Computed values

When PtNiAgAl3 [P3m1, #156] is calculated with PET-OMat-S (machine-learned potential), the mean atomic volume is 14.9 Å3/atom.
When HgSnSe [P3m1, #156] is calculated with r²SCAN, the mean atomic volume is 29.1 Å3/atom.
When ZnCdV2O7 [C2, #5] is calculated with DFT-LDA, the mean atomic volume is 12.5 Å3/atom.
When Au6InSb [P-6m2, #187] is calculated with DFT-LDA, the mean atomic volume is 18.2 Å3/atom.
When dimagnesium silicate (Mg2SiO4) [Fddd, #70] is calculated with GGA-PBEsol, the mean atomic volume is 10.5 Å3/atom. Experimentally, Mg2SiO4 (Pnma) has a volume of 10.37 Å³/atom (295 K, diffraction).
We ran SevenNet-0 (machine-learned potential) on CoCu2 [P2/m, #10] and found that its mean atomic volume is 11.5 Å3/atom.
When Fr2MgSe2 [Ibam, #72] is calculated with HSE, the mean atomic volume is 39.2 Å3/atom.
We ran HSE on Au3Al3Se5S [Cm] and found that its mean atomic volume is 22.4 Å3/atom.